Simulation summary

tetragonal Ru4Zn2AlGe (space group P4/mmm) / DFT-PBEsol / average volume per atom 13 A^3/atom
monoclinic Zr2TiSnS6Se2 (space group Cm) / r2SCAN+D3(BJ) / average volume per atom 23 A^3/atom
rhombohedral BiGeSbSe4 (space group R3m) / DFT (LDA) / average volume per atom 25 A^3/atom
tetragonal Cu4PtAl5 (space group P4/mmm) / DFT-PBEsol / average volume per atom 13 A^3/atom
LiHg2GaTe4 (space group I-42m) / DFT-PBEsol / average volume per atom 32 A^3/atom
Cu2AlInSe4 (space group I-4) / DFT (LDA) / average volume per atom 22 A^3/atom
fergusonite lutetium niobate (space group C2/c) / SevenNet-l3i5 (machine-learned potential) / average volume per atom 12 A^3/atom
monoclinic Y4PNS2 (space group P2/m) / DFT-PBEsol / average volume per atom 19 A^3/atom
tetragonal ScHf4 (space group I4/m) / DFT (r2SCAN) / average volume per atom 23 A^3/atom
monoclinic Cu2CdSiSeTe3 (space group Cm), uniaxially strained by -3% along [100] / r2SCAN+SOC / average volume per atom 26 A^3/atom
monoclinic AlIn3P3Sb (space group Pm) / hybrid DFT (HSE06) / average volume per atom 26 A^3/atom
Y2CuZnBi2O2 (space group P-4m2) / DFT-PBEsol / average volume per atom 19 A^3/atom
monoclinic LiCuIn2Te3Se (space group Cm) / PET-OMat-S (machine-learned potential) / average volume per atom 31 A^3/atom
tetragonal Ti3Pt4 (space group I4/mmm), uniaxially strained by -0.8% along [100] / DFT-PBEsol / average volume per atom 16 A^3/atom
Mg3V2O8 (space group Cmce), +1% biaxial strain in the (001) plane / DFT-PBEsol / average volume per atom 11 A^3/atom
wurtzite boron phosphide, biaxially strained by -3% in the (0001) plane / DFT (LDA) / average volume per atom 11 A^3/atom; vs lab value: unstrained BP (F-43m): volume = 11.68 Å³/atom (diffraction)